Computed values

Te4W3 in P6_3/m, +3% uniaxial strain along [1-100]; SOGGA; V/N: 23.2 Å3/atom
CdI2-type PdTe2; PBEsol+DMFT; maximum dynamically screened moment of a d shell in the paramagnetic state: 0.027 Bohr magnetons; largest instantaneous d-shell magnetic moment: 0.809 Bohr magnetons; quasiparticle mass renormalization: 1.019
AlRh2Sc in Fm-3m; rev-vdW-DF2; electronic density of states near the Fermi level (within about 0.2 eV): 0.150 states/eV per atom; average band velocity magnitude at E_F: 4.694 10⁵ m/s
LiIrBi2O6 in R3, -3.6% biaxial strain in the (11-20) plane, other dimensions held; r²SCAN; electronic density of states near the Fermi level (within about 0.2 eV): 0.454 states/eV per atom; strain energy: 19.95 meV atom⁻¹; mean in-plane stress (negative in compression): -7.603 GPa
BiNi2O7P in Cm, on the lattice of Ni2VPO7; r²SCAN; lowest optical phonon frequency at Γ (imaginary shown as negative): 62.91 cm^-1
GaNb in Cmmm; GGA-PBEsol; V/N: 16.2 Å3/atom
AgAuTi in I4mm; PBEsol+DMFT; calculated VBM–CBM gap: 0.00 eV
Pb5SSe2Te2 in R3m; AM05; calculated VBM–CBM gap: 0.51 eV
As7GaIn6 in R3m; r²SCAN; formation energy: -0.39 eV/atom
Cu2PSe4 in I-42m; PBEsol+D3(BJ); electronic density of states near the Fermi level (within about 0.2 eV): 0.830 states/eV per atom
B3Ba4N6Na in Im-3m; LAK; V/N: 18.2 Å3/atom [lab value: volume 17.72 Å³/atom (diffraction)]
V5Sn in Cmmm; TM (remark: doubtful: it includes the strain energy of another functional's geometry); formation energy: -0.11 eV/atom